DFT results

* trigonal Zn2SeTe in P3m1, P_Te center, 1 of 9 replaced: PBE+D3 calculated widest gap near the Fermi level 0.659 eV, calculated gap between filled and empty levels 0.000 eV; vs experiment: undoped ZnSe0.5Te0.5 (alloy, F-43m): band gap 2.12 eV
* monoclinic InAlO3 in C2/m, Al_In^{0} center, periodic cell with 30 atoms: PBE calculated widest gap near the Fermi level 2.272 eV, calculated gap between filled and empty levels 2.272 eV
* Bi2Sb2SeSTe4, 2D form: AM05 calculated widest gap near the Fermi level 0.820 eV, calculated gap between filled and empty levels 0.820 eV
* Ge3N4 in I-43d, neutral Ge interstitial, 28-atom cell: r2SCAN calculated widest gap near the Fermi level 0.347 eV, calculated gap between filled and empty levels 0.347 eV
* tetragonal SiGeC2 in P-4m2, Ge_C^{0} center (next to 2 Ge and 2 Si), periodic cell with 32 atoms: HSE06 calculated widest gap near the Fermi level 0.832 eV, calculated gap between filled and empty levels 0.832 eV
* trigonal In4Ga3AlN8 in P3m1: PBEsol+D3(BJ) calculated widest gap near the Fermi level 0.248 eV, calculated gap between filled and empty levels 0.248 eV
* molybdenite (MoS2) in P63/mmc, biaxially strained by +1% in the (0001) plane: PBE calculated widest gap near the Fermi level 0.755 eV, calculated gap between filled and empty levels 0.755 eV
* tetragonal PbS in I4/mmm, P_S center, -0.5% (001) epitaxial strain, dopant fraction 1/16: PBE calculated widest gap near the Fermi level 0.263 eV, calculated gap between filled and empty levels 0.000 eV; vs experiment: undoped PbS (Fm-3m): band gap 0.41 eV (powder, diffuse reflectance)
* Al6P5N in P31m, neutral P vacancy (site 1 of 2), 36-atom cell: r2SCAN calculated widest gap near the Fermi level 1.501 eV, calculated gap between filled and empty levels 0.000 eV
* WS2, 2D form: revPBE calculated widest gap near the Fermi level 1.815 eV, calculated gap between filled and empty levels 1.815 eV
* WMoS3Se in P3m1: PBE+D3(BJ) calculated widest gap near the Fermi level 0.616 eV, calculated gap between filled and empty levels 0.616 eV
* In2GaPAs2 in P3m1: HSE06 calculated widest gap near the Fermi level 0.294 eV, calculated gap between filled and empty levels 0.294 eV